Computed values

PET-OMat-S (machine-learned potential) predicts that a nanosheet of Sb2 Se1 Te2 (+1.2% biaxial strain in its plane) has a min. optical phonon freq. at Γ (imag. as negative) of 46.54 cm-1.
DFT-r2SCAN gives Hg1 S2 Se2 Zn3 [P3m1] a min. optical phonon freq. at Γ (imag. as negative) of 23.58 cm-1.
PBE+D3(BJ) predicts that S1 Se1 W1 [P-6m2] has a calculated minimum direct energy gap of 1.526 eV. Experimentally, S1 Se1 W1 (alloy, P63/mmc) has an optical gap of 1.77 eV (1 layer, micro-photoluminescence peak).
DFT-HSE06 predicts that Cd1 O2 Zn1 [P3m1] (-1.5% biaxial strain in the (0001) plane, other dimensions held) has a calculated minimum direct energy gap of 0.811 eV.
PET-OMat-S (machine-learned potential) gives C1 N1 Nb2 [P-3m1] (+2% biaxial strain in the (0001) plane, other dimensions held) (remark: without LO-TO splitting) a top zone-centre optical mode of 656 cm-1.
revPBE gives Bi2 Cs3 [C2/c] (+1% uniaxial strain along [100]) a calculated band gap of 0.00 eV.
r2SCAN+D3(BJ) gives Se1 Te1 W1 [P-6m2] (-0.75% biaxial strain in the (0001) plane) a calculated band gap of 0.72 eV.
PBE+D4 predicts that B4 In2 N3 P3 [Cm] has a DOS within ~0.4 eV of EF of 0.172 states/eV per atom.
DFT-PBE predicts that C3 Ta2 Ti1 [Immm] (-1.5% biaxial strain in the (010) plane, other dimensions held) has an avg. NN distance rNN of 2.170 Å, a smallest first-neighbour distance of titanium of 2.163 Å and a longest center-to-vertex distance in the Ti coordination polyhedron of 2.218 Å.
DFT-PBE gives BaSrCoNiO5 [Pmmm] (at 4 GPa) a length of lattice vector a of 3.733 Å, a b of 5.510 Å, a c of 5.536 Å, a density of 6.162 g/cm3, an avg. NN distance rNN of 2.048 Å and a smallest first-neighbour distance of barium of 2.739 Å.
rSCAN predicts that stannite Cu2ZnSiS4 [I-42m] has a me* of 0.25 m₀.
PET-MAD-S 1.6+D3(BJ) (machine-learned potential) predicts that InGa2Al2Sb5 [Cm] has a Debye temperature derived from elastic moduli of 240.4 K.